Simulation summary

Formula  Space group  System  measured  Theory  Result
RuVNi₂Si₈  P4/mmm  -  -  PBE  magnetic moment per atom 0.14 μ_B/atom
Zr2CN  R-3m  +3% biaxial strain in the (0001) plane, other dimensions held  -  LAK  electronic density of states near the Fermi level (within about 0.2 eV) 0.252 states/eV per atom; mean Fermi speed 8.204 10⁵ m/s
ZrSSe  P3m1  -  -  rVV10  unit-cell edge length a 3.761 Å; unit-cell edge length c 6.012 Å; mass per unit volume 4.561 g/cc; average nearest-neighbor distance 2.632 Å
Hg₂SSe  P3m1  +0.5% strain applied along the [0001] axis  -  PBE  unit-cell edge length a 4.327 Å; unit-cell edge length c 7.134 Å; mass per unit volume 7.353 g/cc; average nearest-neighbor distance 2.630 Å; minimum first-shell distance around Hg 2.603 Å; d_max from Hg to its first coordination shell 2.723 Å
CoNi₃Cu₂Sn₂  Pm  (010) in-plane biaxial strain of +0.8%  -  PBEsol  d_max from Sn to its first coordination shell 2.710 Å; strain along the (010) plane normal -0.699 %
Sb₂SSeI₂  -  2D sheet, both in-plane lattice constants changed by -1.5%  -  HSE06@PBE  calculated band gap 2.36 eV
Sr₂BN₂Br  R-3m  (0001) in-plane biaxial strain of -1%  -  r²SCANh  calculated band gap 3.66 eV
hexagonal ferrous selenide  P6₃/mmc  (0001) in-plane biaxial strain of -1.5%  -  PBE  strain along the (0001) plane normal 1.024 %
Pb₄SnSeTe₄  Imm2  +2.4% strain applied along the [001] axis  -  PBE  hole effective mass mh* harmonically averaged over directions 0.128 mₑ; E_strain 1.690 meV atom⁻¹; longitudinal stress in uniaxial tension (+) or compression (−) 0.644 GPa
Sb2AsPO10  C2  +1.5% uniaxial strain along [001]  -  HSE06@PBE  calculated band gap 3.66 eV
Sr3Mo2O9  R-3c  at 3 GPa  -  LDA  unit-cell edge length a 9.487 Å; unit-cell edge length c 13.06 Å; mass per unit volume 5.860 g/cc; average nearest-neighbor distance 2.023 Å; minimum first-shell distance around Mo 1.788 Å; d_max from Mo to its first coordination shell 1.788 Å
6H-zinc(II) sulfide  -  initialized in form 2 of P63mc  ZnS (4-layer polytype, P63mc): volume = 19.81 Å³/atom (diffraction)  PET-OMat-S (machine-learned potential)  average volume per atom 20.2 Å3/atom
FeCo₂NiB₂  Cm  (010) in-plane biaxial strain of +1%  -  PBEsol  unit-cell edge length a 6.997 Å; unit-cell edge length b 4.130 Å; unit-cell edge length c 4.987 Å; mass per unit volume 8.209 g/cc; average nearest-neighbor distance 2.101 Å; minimum first-shell distance around B 2.063 Å
Al2TaNbO8  Pnc2  -  -  HSE06@PBE  calculated band gap 4.98 eV
B2 LiPd  -  -  -  WC  electronic density of states near the Fermi level (within about 0.2 eV) 0.339 states/eV per atom
HfSnSSe₃  P3m1  (0001) in-plane biaxial strain of -1%  -  PBE+D3(BJ)  E_strain 2.179 meV atom⁻¹; mean biaxial stress (tension positive) -1.442 GPa